When trigonal selenium (space group No. 152) is calculated with PBE+D3(BJ), the lattice parameter a is 4.072 angstrom, the lattice parameter c is 5.126 angstrom, the mass density is 5.343 g cm⁻³, the mean nearest-neighbour distance is 2.440 angstrom and the average distance between Se and its 2 nearest neighbours is 2.440 angstrom. In experiments on it, a = 4.368, c = 4.958 Å (trigonal chain structure, x-ray diffraction) and the density is 4.8 g/cm³ (grey, 298 K).
When Sb_As^{×} in tetragonal In6P3As2Sb (space group No. 115) (24-atom simulation cell) is calculated with PBEsol, the average outward movement of the atoms coordinating the defect site is 0.120 angstrom and the maximum host-atom displacement Δr_max is 0.122 angstrom.
When hexagonal Ti3Pt3GeSi2 (space group No. 189) is calculated with r²SCAN (remark: doubtful: it includes the strain energy of another functional's geometry), the formation enthalpy is -0.95 eV atom⁻¹.
We ran PBE+D3(BJ) on Sb_S (next to 3 W) in hexagonal TaWS4 (space group No. 187) (1 out of 16) and found that its lattice parameter a is 3.241 angstrom, its lattice parameter c is 12.07 angstrom, its average distance from the impurity site to the 3 nearest atoms is 2.779 angstrom and its relative change in volume per atom is 1.183 %.
We ran PBE on Cl_Te (next to 1 Al and 3 Cr) in tetragonal CuCr4AlTe8 (space group No. 119) (1 out of 16) (remark: doubtful: the moment doesn't fit the electron count, so bands are partly filled on this k-mesh) and found that its net spin magnetisation per cell is 24.89 μ_B and its maximum local spin moment is 3.207 μ_B.
When tetragonal CsKY2Cd2N4 (space group No. 121) is calculated with PBEsol, the mass density is 4.541 g cm⁻³, the mean nearest-neighbour distance is 2.441 angstrom, the lattice parameter a is 5.898 angstrom, the lattice parameter c is 13.26 angstrom, the average distance between Cs and its 6 nearest neighbours is 3.222 angstrom and the average distance between K and its 6 nearest neighbours is 3.153 angstrom.
We ran PBE on the (111) surface plane of L12-ordered Fe3Pt (8.5 Å thin film) and found that its density of states N(E) averaged over approximately EF ± 0.2 eV is 1.132 states/eV per atom, its DOS spin polarization near EF is -74.77 % and its maximum local spin moment is 2.893 μ_B.
When N_i^{×} in trigonal niobium disilicide (space group No. 153) (27-atom simulation cell) is calculated with PBE, the maximum host-atom displacement Δr_max is 0.330 angstrom.